r2SCAN+SOC run on Sc6SbAs2Se3 (C2/m, #12) finished: formation energy from the elements = -1.67 eV per atom
DFT (PBEsol) run on Cd6ZnSe7 (R3m, #160) finished: formation energy from the elements = -0.57 eV per atom
DFT (PBEsol) run on lithium metatitanate (Imm2, #44) finished: formation energy from the elements = -2.73 eV per atom [measured: Li2TiO3 (C2/c): formation enthalpy = -1671 kJ/mol, or -2.886 eV/atom (298.15 K, National Bureau of Standards selected value)]
DFT (LDA) run on MoRh2Zn (I4/mmm, #139) (remark: doubtful: it includes the strain energy of another functional's geometry) finished: formation energy from the elements = -0.22 eV per atom
PET-OMAD-S (machine-learned potential) run on Au2AlGaS4 (I-4) finished: formation energy from the elements = -0.48 eV per atom
PET-MAD-S 1.6 (machine-learned potential) run on ScBiS2 (P1) (remark: doubtful) finished: formation energy from the elements = -1.46 eV per atom
DFT (LDA) run on Y2AlSi2 (Immm) finished: formation energy from the elements = -0.81 eV per atom
PET-OMat-S (machine-learned potential) run on Nb4Au3 (P6/mmm, #191) finished: formation energy from the elements = 0.05 eV per atom
BEEF-vdW run on In3Al3N5As (P3m1) (remark: doubtful: it includes the strain energy of another functional's geometry) finished: formation energy from the elements = -0.40 eV per atom
DFT (LDA) run on Sc2H2O2SeS (Pm, #6) (remark: doubtful: it includes the strain energy of another functional's geometry) finished: formation energy from the elements = -2.10 eV per atom
hybrid DFT (HSE06) run on ordered Co2Si0.5Ge0.5 (Imma, #74) (remark: doubtful) finished: formation energy from the elements = -0.14 eV per atom
r2SCAN-L run on HfW2N (Cmmm, #65) finished: formation energy from the elements = -0.34 eV per atom